Compound  Symmetry  System  Functional  Result  expt.
MgNi8  I4/mmm  -  r2SCAN meta-GGA  density 8.25 g/cm³; cohesive energy 4.32 eV/atom; states at Fermi level 1.032 per eV per atom  -
RaBa2Cl6  Immm  -  HSE06 hybrid DFT  theoretical least direct gap 6.86 eV  -
Mg2 O12 Ru3 Ta1  I4$_1$md  -  r2SCAN meta-GGA  net magnetic moment 0.17 μB/atom  -
Mg1 Na6 S1 Se3  P6$_3$mc  -  r2SCAN+rVV10  density 2.71 g/cm³; energy above competing phases 19 meV/atom; cohesive energy 3.11 eV/atom  -
NiSb2O6  P42/mnm  -  r2SCAN meta-GGA  theoretical band gap 1.15 eV  NiSb2O6 (tetragonal trirutile, P42/mnm): band gap = 3.2 eV (powder, nanostructure, UV-vis absorption)
YCuOSe  P4/nmm  -  r2SCAN meta-GGA  density 6.27 g/cm³; energy above competing phases 13 meV/atom; cohesive energy 5.53 eV/atom  -
Br6 Cu1 K2 Rh1  Fm$\bar{3}$m  -  r2SCAN+rVV10  net magnetic moment 0.00 μB/atom  -
Hf1 Li2 Mg1 O4  I$\bar{4}$m2  -  DD-r2SCANH with spin-orbit coupling  theoretical band gap 6.64 eV  -
Cl2 Ni1  R$\bar{3}$m  -  DFT (PBE)  density 3.05 g/cm³; energy above competing phases -207 meV/atom; cohesive energy 3.21 eV/atom  density = 3.55 g/cm³ (hexagonal, 298 K), cohesive energy = 3.37 eV per atom (heats of formation)
Ag2 Cu3 Gd12 Ru2  Imm2  temperature: 800  PET-OMat  mean linear thermal expansion from 300 K to 800 K in dynamics under a universal potential 13.9 10⁻⁶/K  -
B1 Bi1 F6  P$\bar{4}$2m  -  r2SCAN meta-GGA  volume 15.9 Å³/atom  -
Be2 N2 Zn1  I4/mmm  -  Slack's formula on r2SCAN+rVV10's elastic constants  lattice thermal conductivity at 300 K by Slack's formula 0.8 W/(m K)  -